GGA-PBE run on trigonal C4 Hf1 Si2 Ti1 (space group No. 156) finished: minimum optical phonon frequency ω_min at the Γ point (imaginary modes negative) = 40.43 cm⁻¹
HSE06@PBE run on tetragonal Ba1 F1 P1 Zn1(100) (space group No. 129), film thickness 8.3 Å finished: ionization potential (IP) = 4.29 eV
DFT-LDA run on ilmenite-type magnesium metastannate (space group No. 148) finished: E_f = -2.49 eV per atom
GGA-PBE run on α-sodium vanadium trioxide(001), film thickness 5.6 Å finished: surface energy γ = 0.32 J/m2
MACE-MPA-0 (machine-learned potential) run on orthorhombic Bi1 Zn1(010) (space group No. 61), film thickness 8.1 Å finished: surface energy γ = 0.14 J/m2
GGA-PBE run on rhombohedral B1 In1 P2(11-20) (space group No. 160), film thickness 7.4 Å finished: ionization potential (IP) = 4.99 eV
r2SCAN+rVV10 run on orthorhombic ZrTiO4 (zirconium titanate) (space group No. 51) finished: cell volume per atom = 12.8 A^3/atom
PBE+D3(BJ) run on monoclinic Mo1 Re1 S2 Te2 (space group No. 8), 2D sheet, layer count 2 (remark: doubtful) finished: work function = 3.87 eV
vdW-DF-cx run on TiHfCN (space group R3m), (11-20) surface, 4.7 Å film finished: work function = 3.25 eV
GGA-PBE run on orthorhombic Hf1 O4 Sn1(100) (space group No. 65), film thickness 6.7 Å finished: ionization potential (IP) = 7.69 eV
Stillinger-Weber (force field) run on Cd4ZnS5 (space group Cm) finished: compression modulus = 63 GPa
HSE run on trigonal Ba2 I1 Sb1 (space group No. 156), neutral I-site vacancy, simulation box of 36 atoms finished: calculated largest spacing between adjacent energy levels near the Fermi level = 1.200 eV, calculated ε(lowest unoccupied) − ε(highest occupied) = 0.520 eV, total spin moment per cell = 1 Bohr magnetons, highest spin magnetic moment among all atomic sites = 0.020 Bohr magnetons
DFT-LDA run on L12 Ni3Fe(111), film thickness 6.0 Å finished: magnetic moment per atom = 1.21 μB/atom
PBE+D3(BJ) run on VPt3Se8 (space group P-3m1), sheet, 2 layers finished: avg. NN distance rNN = 2.503 angstrom, vertical distance between the top and bottom atoms = 7.815 angstrom, average layer-to-layer distance = 5.063 angstrom
revPBE run on orthorhombic Fe4 O12 Se1 Te1 (space group No. 65) finished: magnetic moment per atom = 0.31 μB/atom
GGA-PBEsol run on trigonal C1 Ge4 Sn1 (space group No. 156), substitutional Sb impurity at the Sn site, on 1 of 4 sublattice sites finished: substitutional energy = 0.15 eV
r2SCAN+D3(BJ) run on BiTeI (space group P3m1), sheet, 2 layers finished: energy of cleavage = 0.26 J/m2
GGA-PBEsol run on orthorhombic Ge1 Ni2 Si1 Sr2 (space group No. 25), neutral Si-site vacancy, simulation box of 24 atoms finished: near-Fermi-level density of states (DOS, window half-width ≈ 0.4 eV) = 0.752 states/eV per atom
GGA-PBEsol run on monoclinic Cd1 Mg2 Te4 Zn1 (space group No. 6) finished: cell volume per atom = 32.1 A^3/atom
PBE+D3(BJ) run on tetragonal Ba2 S3(110) (space group No. 109), film thickness 4.3 Å finished: calculated band gap = 1.77 eV
GGA-PBE run on E-phase TiNiSi finished: cell volume per atom = 13.2 A^3/atom [lab value: volume 13.19 Å³/atom (diffraction)]
GGA-PBE run on orthorhombic Au2 Cs1 Rb1 Se2(010) (space group No. 38), film thickness 10.8 Å finished: ionization potential (IP) = 4.03 eV
GGA-PBEsol run on NaC (space group I41/acd), (110) surface, 7.1 Å film finished: avg. NN distance rNN = 1.887 angstrom, film thickness (nucleus to nucleus) = 5.710 angstrom, shortest interatomic contact = 1.261 angstrom
r²SCAN run on trigonal N4 Nb1 Ta2 V1 (space group No. 156), substitutional W impurity at the Nb site (site 2 of 2), doped with 16.7% tungsten finished: near-Fermi-level density of states (DOS, window half-width ≈ 0.4 eV) = 0.220 states/eV per atom
GGA-PBE run on rhombohedral Al2 Ga1 In1 O6 (space group No. 146), substitutional Pb impurity at the Al site (site 2 of 2), on 1 of 8 sublattice sites finished: length of lattice vector a = 5.164 angstrom, c = 13.63 angstrom, average bond length at the dopant site (6 nearest neighbors) = 2.295 angstrom, volume change per atom = 3.649 %
r²SCAN run on monoclinic gallium sesquioxide(100), film thickness 18.2 Å finished: ionization potential (IP) = 7.42 eV
GGA-PBE run on trigonal Al3 Pt2 (space group No. 164), neutral Al-site vacancy (11-fold site), (0001) biaxial strain ε = -0.8%, 30-atom cell, Al-rich limit (remark: doubtful: it includes the strain energy of another functional's geometry) finished: defect formation energy = 2.47 eV
PET-OMat-S (machine-learned potential) run on cubic Hf1 Ni1 Si1 (space group No. 216) finished: compression modulus = 160 GPa
PET-OMat-S (machine-learned potential) run on orthorhombic Cd1 Pb3 Se2 Sn2 Te4 (space group No. 65) finished: E_f = -0.37 eV per atom
HSE06@PBE run on alpha-LiGaO2 (space group R-3m), (11-20) surface, 4.4 Å film finished: calculated band gap = 3.65 eV [lab value: bulk LiGaO2 (orthorhombic, Pna21): band gap 5.6 eV]
GGA-PBEsol run on GeSi3O8 (space group P2/m), neutral Si vacancy (site 1 of 2), 48-atom cell (remark: doubtful: the moment doesn't fit the electron count, so bands are partly filled on this k-mesh) finished: total spin moment per cell = 3.004 Bohr magnetons, highest spin magnetic moment among all atomic sites = 0.346 Bohr magnetons
GGA-PBEsol run on monoclinic O7 Sc1 Si2 Y1 (space group No. 5), neutral Si interstitial, pure-element reservoirs, 33-atom supercell finished: defect formation energy = 4.74 eV